With r²SCAN+D3(BJ), we obtain for H substituting for N (site 2 of 4) in Ti7NbN8 (R-3m) (dopant: H, 4.17%) a density of states N(E) averaged over approximately EF ± 0.4 eV of 0.398 states/eV per atom.
Calculations on a neutral missing Ge atom in SrPdRuGe2 (I-4m2) (supercell size: 25 atoms) with DFT (PBEsol) yield a density of states N(E) averaged over approximately EF ± 0.4 eV of 0.486 states/eV per atom.
Calculations on Y3Si4 (Cmcm) with OFR2 yield a density of states N(E) averaged over approximately EF ± 0.4 eV of 0.366 states/eV per atom.
Calculations on Ag substituting for Ni in Li2NiCuO4 (P2/m) (1 in every 4 substituted) with hybrid DFT (HSE06) yield a density of states N(E) averaged over approximately EF ± 0.4 eV of 0.116 states/eV per atom.
With DFT (r2SCAN), we obtain for IrRh2Co4Ni (I4/mmm) a density of states N(E) averaged over approximately EF ± 0.4 eV of 0.954 states/eV per atom, a spin polarisation near the Fermi level of -45.59 %, a maximum spin magnetic moment on a single atom of 2.128 Bohr magnetons and an energy relative to the composition-weighted average of IrRh2Ni5 and IrRh2Co5 in their I4/mmm forms of -2.764 meV per atom.
With vdW-DF-cx, we obtain for Ti3V3Pt2 (R32) a density of states N(E) averaged over approximately EF ± 0.4 eV of 0.879 states/eV per atom and an energy relative to the composition-weighted average of Ti3Pt and V3Pt in their Pm-3n forms of -23.93 meV per atom.
With DFT (r2SCAN), we obtain for Mn substituting for Ni in Hf4NiSi (I422) (1 in every 4 substituted) (remark: doubtful: the average over energy may be far from the value at the Fermi level itself, and can even change the other way) a density of states N(E) averaged over approximately EF ± 0.4 eV of 0.978 states/eV per atom.
Calculations on BaTeSe (Imm2) with HSEsol yield a density of states N(E) averaged over approximately EF ± 0.4 eV of 0.142 states/eV per atom.
Calculations on Cl substituting for N (next to 6 Hf) in Hf3ZrCN2 (R3m) (1 in every 8 substituted) with DFT (PBEsol) yield a density of states N(E) averaged over approximately EF ± 0.4 eV of 0.418 states/eV per atom.
Calculations on a neutral missing Ir atom (site 3 of 4) in ZrTa3Ir4Si4 (Pm) (supercell size: 24 atoms) with r²SCAN+D3(BJ) yield a density of states N(E) averaged over approximately EF ± 0.4 eV of 0.398 states/eV per atom.
Calculations on LaCo5P3 (Cmcm) with hybrid DFT (HSE06) yield a density of states N(E) averaged over approximately EF ± 0.4 eV of 0.377 states/eV per atom.
With DFT (PBEsol), we obtain for Zn substituting for Ga (8-fold site) in La2Pt4PdGa3 (C222) (1 in every 9 substituted) a density of states N(E) averaged over approximately EF ± 0.4 eV of 0.470 states/eV per atom.
With hybrid DFT (HSE06), we obtain for Zr substituting for W in NbWMn4 (F-43m) (1 in every 4 substituted) a density of states N(E) averaged over approximately EF ± 0.4 eV of 0.518 states/eV per atom, a spin polarisation near the Fermi level of 40.75 % and a maximum spin magnetic moment on a single atom of 3.916 Bohr magnetons.
Calculations on neutral Mn on the In site (site 2 of 2) in MnPt12In3 (P4/mmm) (supercell size: 32 atoms) with DFT (r2SCAN) yield a density of states N(E) averaged over approximately EF ± 0.4 eV of 0.671 states/eV per atom, a spin polarisation near the Fermi level of 10.60 %, a total spin magnetic moment of the cell of 13.15 Bohr magnetons and a maximum spin magnetic moment on a single atom of 4.085 Bohr magnetons.
With BEEF-vdW, we obtain for Ba substituting for La in LaRhP (I4_1md) (1 in every 10 substituted) a density of states N(E) averaged over approximately EF ± 0.4 eV of 0.593 states/eV per atom.
Calculations on Fe3Sn (P63/mmc) with DFT (PBEsol) yield a density of states N(E) averaged over approximately EF ± 0.4 eV of 0.763 states/eV per atom, a spin polarisation near the Fermi level of -24.51 % and a maximum spin magnetic moment on a single atom of 2.239 Bohr magnetons. As measured, Fe3Sn (P63/mmc) has an ordered moment of 2.27 μB (single crystal, for Fe, 2 K, SQUID saturation magnetisation per Fe).
Calculations on A15 trimolybdenum silicide (Pm-3n) with rev-vdW-DF2 yield a density of states N(E) averaged over approximately EF ± 0.4 eV of 0.482 states/eV per atom.
With DFT-LDA, we obtain for ZrFeP (Pnma) a density of states N(E) averaged over approximately EF ± 0.4 eV of 0.708 states/eV per atom.
Calculations on Ti substituting for Nb in a sheet of NbAsSe5 (1 in every 4 substituted) with TM yield a density of states N(E) averaged over approximately EF ± 0.4 eV of 0.344 states/eV per atom.
With DFT (PBEsol), we obtain for CaNiGe (P4/nmm) a density of states N(E) averaged over approximately EF ± 0.4 eV of 0.737 states/eV per atom.
Calculations on Zr substituting for Y in Ca4Y3ScTe8 (R-3m) (1 in every 6 substituted) with DFT (r2SCAN) yield a density of states N(E) averaged over approximately EF ± 0.4 eV of 0.438 states/eV per atom.
Calculations on RuIr2Co (I-4m2) with BLYP yield a density of states N(E) averaged over approximately EF ± 0.4 eV of 1.267 states/eV per atom.
With hybrid DFT (HSE06), we obtain for Pd substituting for Au (14-fold site) in LaScAu4In2 (R-3m) (1 in every 16 substituted) a density of states N(E) averaged over approximately EF ± 0.4 eV of 0.390 states/eV per atom.
With hybrid DFT (HSE06), we obtain for Zn substituting for In (site 1 of 5) in Cu11In9 (P2/m) (1 in every 18 substituted) a density of states N(E) averaged over approximately EF ± 0.4 eV of 0.221 states/eV per atom.